DFT results

We ran HSE06 on ScNaSSe in R3m and found that its volume per atom is 24.0 Å³/atom.

We ran PET-OMat-S (machine-learned potential) on V₂RhC in R3̄m and found that its volume per atom is 11.6 Å³/atom.

We ran MACE-MPA-0 (machine-learned potential) on MgAgAl₄ in C2/m and found that its volume per atom is 17.4 Å³/atom.

We ran AM05 on SrMgO₂ in P4/mmm and found that its volume per atom is 13.9 Å³/atom.

We ran r2SCAN on La₃RuZn₂ in P4/mmm (-2.4% biaxial strain in the (001) plane) and found that its volume per atom is 24.7 Å³/atom.

We ran rMS-RPBEl on PtSn in Pnma and found that its volume per atom is 19.4 Å³/atom. When PtSn (P63/mmc) is measured, the volume is 19.78 Å³/atom (diffraction).

When Pd2Te in P63/mmc is calculated with r²SCAN-L, the volume per atom is 19.9 Å³/atom.

We ran LDA on H₂SO₄ in C2/c (at 6 GPa) and found that its volume per atom is 8.2 Å³/atom. Experiment gives H2SO4 (C2/c) at ambient pressure a volume of 11.15 Å³/atom (diffraction).

We ran r2SCAN on hcp Cu in P63/mmc and found that its volume per atom is 11.5 Å³/atom. Experiment gives Cu (Fm-3m) a volume of 11.83 Å³/atom (diffraction).

When Ga₂AlP₃ in I4̄m2 (+3% biaxial strain in the (001) plane) is calculated with GFN1-xTB (tight binding), the volume per atom is 22.7 Å³/atom.

We ran PBEsol on BaZnGa₂Al in I4̄m2 and found that its volume per atom is 21.4 Å³/atom.

When MgHgS₂ in R3̄m is calculated with HSE06, the volume per atom is 24.4 Å³/atom.